Calculated properties

According to DFT (r2SCAN), a neutral Ga vacancy in LaGaTe2 (P21/m) has a vacancy-induced Δμ$_{tot}$ of 0.00 Bohr magnetons. At the DD-r2SCANH level, monoclinic CoSi$_3$P$_3$ (P2$_1$) shows a calculated band gap E$_g$ of 1.78 eV. In the lab, it shows a band gap of 1.46 eV (powder, diffuse reflectance). At the DFT (r2SCAN) level, the (103) surface of tetragonal Au$_5$InSi (P4/mmm) shows an electron work function of 4.51 eV. According to HSEsol, Cu8In4Al4OS15 (P1) (no spin) has a volume of 19.1 A^3/atom. According to DFT (r2SCAN), CeThCN (P4/mmm) has a calculated band gap E$_g$ of 0.00 eV. At the DFT (r2SCAN) level, triclinic Ca$_7$NbSi$_2$N$_9$ (P$\bar{1}$) shows an incompressibility of 95 GPa. According to DFT (r2SCAN), interstitial H in Ti5P3 (Pnma) has a H–host binding energy for a single guest atom of 0.29 eV, a relaxation volume of one H interstitial of 2.6 Å^3 and a change in total cell magnetisation on addition of one hydrogen atom of 0.00 Bohr magnetons. According to the study of doping limits (r2SCAN, against HSE06's band edges), tetragonal CuCd$_2$GaTe$_4$ (I$\bar{4}$2m) has a CBM energy minus n-type Fermi-level pinning energy of 0.37 eV and an E$_F$ − E$_V$ at the p-type doping limit of 0.23 eV. At the r2SCAN+rVV10 level, the (11-20) surface of K2Si (R-3m) shows an electron work function of 2.44 eV. According to DFT (r2SCAN), orthorhombic Hf$_3$GeN (Cmcm) has a ρ$_{calc}$ of 12.82 g/cm^3, a cohesive energy of 6.77 eV atom⁻¹ and a D(E$_F$) of 0.404 per eV per atom. At the r2SCAN+rVV10 level, LiMgPtSb (F-43m) shows an incompressibility of 98 GPa. According to DFT (r2SCAN), monoclinic Sr$_3$Si$_2$As$_4$ (C2/c) has an optical dielectric constant calculated with r2SCAN of 8.43. According to hybrid DFT (HSE06), orthorhombic NaCN$_2$H (Pbcm) has a calculated minimum direct energy gap of 5.65 eV. At the DFT (r2SCAN) level, the (10$\bar{1}$0) surface of hexagonal La$_2$Si$_3$O$_9$ (P6$_3$/m) (remark: with the H2O split) shows a H$_2$O adsorption energy of -1.53 eV. At the hybrid DFT (HSE06) level, orthorhombic La$_2$SnO$_5$ (Pnma) shows a volume of 15.4 A^3/atom. At the DFT (PBEsol) level, monoclinic Zr$_8$N$_7$ (C2/m) shows a volume of 12.6 A^3/atom. According to DFT (r2SCAN), the (211) surface of YMnAl (Imma) has a γ$_{surf}$ of 1.43 J/m2. According to DFT (r2SCAN), a neutral missing Ta atom (v$_{\mathrm{Ta}}$) in α-BiTaO$_4$ has a vacancy-induced Δμ$_{tot}$ of 1 Bohr magnetons. At the the study of a defect (r2SCAN, against HSE06's band edges) level, the Fe interstitial (Fe$_{\mathrm{i}}$) in orthorhombic MgZn$_2$S$_3$ (Cmc2$_1$) shows an E$_{form}$ (mid-gap Fermi level, growth conditions favoring the defect) of 2.41 eV and a ΔE$_f$ of the interstitial (E$_F$ at mid-gap, μ of the pure element) of 2.41 eV. According to revTPSS, tetragonal TbTi2Ga4 (I4/mmm, No. 139) has an E$_f$ of -0.63 eV atom⁻¹. According to hybrid DFT (HSE06), Ag16Cu8RhP7Se32 (P1) has a calculated band gap E$_g$ of 1.08 eV. At the r2SCAN+rVV10 level, tetragonal SnGeSi$_2$ (I$\bar{4}$2d) shows a volume of 23.9 A^3/atom. At the DFT (r2SCAN) level, the (10$\bar{1}$1) surface of rhombohedral Pr$_2$Ir$_3$Al (R$\bar{3}$m) shows a γ$_{surf}$ of 1.56 J/m2. At the RPA on RPBE's orbitals, for r2SCAN's lowest face level, cubic LiThCu$_4$ (F$\bar{4}$3m) shows a surface energy γ (RPA) of 1.40 J/m2. According to the study of a defect (r2SCAN, against HSE06's band edges), the Ag interstitial (Ag$_{\mathrm{i}}$) in trigonal Y$_2$ScN$_3$ (P$\bar{3}$m1) has an E$_{form}$ (mid-gap Fermi level, growth conditions favoring the defect) of 5.46 eV and a ΔE$_f$ of the interstitial (E$_F$ at mid-gap, μ of the pure element) of 5.46 eV. According to DFT (r2SCAN), monoclinic Gd$_2$ZrO$_5$ (C2/c) has an incompressibility of 156 GPa. According to DFT (r2SCAN), the (210) surface of A15 V$_3$As has an electron work function of 4.28 eV. According to hybrid DFT (HSE06), monoclinic Ca(SCN)$_2$ (C2/c) has a calculated minimum direct energy gap of 4.81 eV, a ρ$_{calc}$ of 2.09 g/cm^3 and an energy relative to competing phases of 257 meV/atom. At the DFT (r2SCAN) level, the (110) surface of orthorhombic La$_3$AuO (Pnma) shows a γ$_{surf}$ of 0.91 J/m2. According to r2SCAN+rVV10, Zr4BN3 (Pm-3m) has a shear modulus G of 162 GPa and a Young's modulus of elasticity of 397 GPa. At the DFT (r2SCAN) level, the (112) surface of tetragonal NaCaYCdF$_8$ (I$\bar{4}$m2) shows an ionization potential (IP) of 8.55 eV. According to a calculation of effective masses (r2SCAN on HSE06's structure, without spin-orbit coupling), orthorhombic K$_2$ZnGeO$_4$ (Pca2$_1$) has an absolute CBM offset between spin channels of 0.00 eV, an interband spacing to the next-higher band at the electron band edge of 1.14 eV, a closest approach in energy of the top valence band to the next lower band around the VBM of 0.00 eV, a hole effective mass in the lightest direction of 31.05 mₑ, a splitting between the spin-up and spin-down valence band maxima of 0.00 eV and a vertical energy spacing from the valence band edge to the next band below of 0.03 eV.